Computed values

VSi2C3 [Cmc21] (Cmc21 order with 56% unlike pairs) was studied in SevenNet-l3i5 (machine-learned potential), where its volume equals 10.8 Å³/atom. IrCoAl2 [P4/mmm] (+3% biaxial strain in the (001) plane) was studied in PBEsol, where its volume equals 12.8 Å³/atom. Within r2SCAN+D3(BJ), AlSeCl [No. 59] (at p = 1 GPa) is found to have a volume of 20.7 Å³/atom. ZnN6 [No. 5] ((010) in-plane biaxial strain of +2.4%) was studied in CHGNet 0.3.0 (machine-learned potential), where its volume equals 15.8 Å³/atom. Within r2SCAN+rVV10, RaSrSTe [No. 160] is found to have a volume of 36.2 Å³/atom. MgZrNi4 [No. 216] was studied in revTPSS, where its volume equals 13.0 Å³/atom. Within r2SCAN+rVV10, Y3RuSn3Ge2 [P-62m] is found to have a volume of 22.1 Å³/atom. Ag2GaBiGeO6 [No. 5] was studied in PBEsol, where its volume equals 14.6 Å³/atom. Within PET-OMat-S (machine-learned potential), Ca5Ga4Ge [No. 123] (remark: doubtful: it relaxed to a cell whose proportions differ from the given one's by over 8%) is found to have a volume of 24.7 Å³/atom. Within r2SCAN, GaAl6NAs6 [No. 8] (-1.2% uniaxial strain parallel to [100]) is found to have a volume of 20.5 Å³/atom. Sr2CaIrS6 [No. 14] was studied in r2SCAN, where its volume equals 22.7 Å³/atom. zinc(II) oxide (ZnO) [No. 156] (-2.4% uniaxial strain parallel to [11-20]) was studied in PBEsol, where its volume equals 11.8 Å³/atom. In the lab, unstrained ZnO (P63mc) shows a volume of 11.80 Å³/atom (diffraction). Within r2SCAN, ScPd6Sb [No. 123] is found to have a volume of 16.0 Å³/atom. Cu2HgGeSe3Te [No. 39] was studied in r2SCAN, where its volume equals 24.6 Å³/atom. Hf2Zr2RuRh3 [No. 8] was studied in PBEsol, where its volume equals 17.3 Å³/atom. Within SevenNet-0 (machine-learned potential), BaCuCrF6 [No. 5] is found to have a volume of 16.4 Å³/atom.